Simulation summary

When Ti3C2P (P63/mmc) is calculated with PET-MAD-S 1.6 (machine-learned potential), the isotropic shear modulus μ (Hill approximation) is 149.4 GPa, the polycrystalline Young's modulus (Hill) is 358.2 GPa, the elastic constant C11 is 367.6 GPa, the elastic constant C12 is 104.4 GPa, the elastic constant C13 is 114.5 GPa and the elastic constant C33 is 381.6 GPa.
We ran PBEsol on monoclinic NbAs2 (C2/m, No. 12) (+3% equibiaxial strain in (100)) (remark: without LO-TO splitting) and found that its ω_max(Γ) is 281 1/cm. As measured, unstrained NbAs2 (monoclinic, C2/m) has a highest zone-centre phonon of 300 cm⁻¹ (single crystal, 10 K, polarized Raman scattering).
We ran mBJ on In2GaAsPSb (Cm) and found that its theoretical minimum vertical band gap is 0.524 eV.
We ran r²SCAN on B5N2P2As (I-4m2) and found that its formation energy is -0.19 eV/atom.
When Ba3SrMg2As4 (Cm) is calculated with HSE06, the theoretical band gap is 1.58 eV.
We ran r²SCAN on HfCoNiSi3 (R3m) (-1% biaxial strain in the (0001) plane) and found that its mean density of states in a window of roughly ±0.2 eV centred on E_F is 0.306 states/eV per atom, its E_strain is 2.578 meV/atom and its average in-plane stress (tensile positive) is -2.852 GPa.
We ran HSE06+D3(BJ) on monoclinic Pt2Br5ClI2 (Cm, No. 8) and found that its hole effective mass m_h* harmonically averaged over directions is 0.634 mₑ.
We ran HSE06 on antiperovskite Mn4N (Pm-3m, No. 221) (at a pressure of 6 GPa) and found that its atomic volume is 13.0 Å3/atom. As measured, Mn4N (Pm-3m) at ambient pressure has a volume of 11.57 Å³/atom (diffraction).
We ran PBEsol on trigonal LiRhSe2 (P-3m1, No. 164) and found that its Debye characteristic temperature from elastic data is 303.3 K.
We ran WC on orthorhombic KNa2AuO2 (Pnnm, No. 58) and found that its formation energy is -1.18 eV/atom.
When monoclinic Nb6C2ON3 (Cm, No. 8) (-2.4% equibiaxial strain in (001)) is calculated with r²SCAN (remark: without LO-TO splitting), the ω_max(Γ) is 752 1/cm.
We ran PBEsol on trigonal InAl2AsP2 (P3m1, No. 156) and found that its formation energy is -0.40 eV/atom.
We ran LDA on tetragonal Bi2OS2 (P4/nmm, No. 129) (+3% equibiaxial strain in (110)) and found that its lowest zone-centre optic mode frequency (negative when imaginary) is 22.08 1/cm.
When trigonal NiPS (P3m1, No. 156) is calculated with HSE06, the theoretical band gap is 0.00 eV.
We ran r²SCAN on rhombohedral AgZnSH (R-3m, No. 166) and found that its lowest zone-centre optic mode frequency (negative when imaginary) is -73.81 1/cm, its mean high-frequency relative permittivity is 7.090, its directionally averaged long-wavelength refractive index is 2.663 and its linear birefringence (e-ray index minus o-ray index) is 0.044.
When NbTiCN (R3m) is calculated with r2SCAN+rVV10, the atomic volume is 10.4 Å3/atom.